CdBe4S3Se2 [R3m], (11-20) surface, 5.4 Å film; PET-OMAD-S (machine-learned potential); specific surface energy: 0.48 J m-2
ordered Zr$_{0.5}$Ti$_{0.5}$O$_2$(100) slab [C2/m], 10.3 Å slab; GGA-PBE; electron affinity: 4.04 eV
TiO$_2$(010) slab [Pnma], 7.5 Å slab; r²SCAN; ionization potential (IP): 8.07 eV [experiment: TiO2 (anatase, I41/amd): ionisation energy 7.3 eV (valence band maximum relative to vacuum)]
NbTiS4 [P-6m2], neutral Ti-on-Nb antisite, 24-atom cell; SCAN; DOS within ~0.4 eV of E$_F$: 0.424 states/eV per atom
TiTa$_2$NbO$_8$ [C2/m]; SevenNet-0 (machine-learned potential); V/N: 11.8 Å^3/atom
GeSi$_2$N$_4$ [Imma], Al$_{\mathrm{Ge}}$ center, 1 out of 4; PET-MAD-S 1.6 (machine-learned potential); ΔE$_{sub}$: -2.20 eV
ordered Cd$_{0.5}$Zn$_{0.5}$Se [R3m], neutral Cd$_{\mathrm{i}}$ center, supercell size: 28 atoms, reference: pure elements; rev-vdW-DF2 (remark: doubtful: it includes the strain energy of another functional's geometry); defect formation enthalpy ΔH$_f$: 2.21 eV
BN [P-6m2], O substituting for N (site 1 of 2), 1 in 24; optB88-vdW; net magnetic moment of the simulation cell (spin only): 0.997 μB; largest local spin magnetic moment μ$_{spin}$: 0.077 μB
ordered InP$_{0.5}$As$_{0.5}$ [I-42d]; GGA-PBE; V/N: 28.0 Å^3/atom
ThPt$_3$ [P6$_3$/mmc]; r²SCAN+SOC; DOS within ~0.4 eV of E$_F$: 0.257 states/eV per atom
CSi$_3$ [P3m1], P$_{\mathrm{C}}$ center (site 1 of 2), 1 out of 8; LDA; DOS within ~0.4 eV of E$_F$: 0.163 states/eV per atom
ordered AlP$_{0.75}$Sb$_{0.25}$(11-20) slab [R3m], 9.9 Å slab; GGA-PBEsol; electron affinity: 4.71 eV
antifluorite Li$_2$Se; GGA-PBEsol; V/N: 17.5 Å^3/atom [experiment: volume 18.05 Å³/atom (diffraction)]
Ta$_4$WC$_5$(100) slab [I4/m], 7.1 Å slab; PET-OMAD-S (machine-learned potential); specific surface energy: 2.21 J m-2
wurtzite ZnO [P63mc], (10-10) surface, 8.5 Å film; GGA-PBEsol; computed VBM–CBM gap: 0.99 eV [experiment: bulk ZnO (P63mc): band gap 3.44 eV (0 K, direct)]
IrCoSi$_2$(001) slab [P2$_1$], 9.2 Å slab; GGA-PBEsol (remark: doubtful: it includes the strain energy of another functional's geometry); specific surface energy: 1.83 J m-2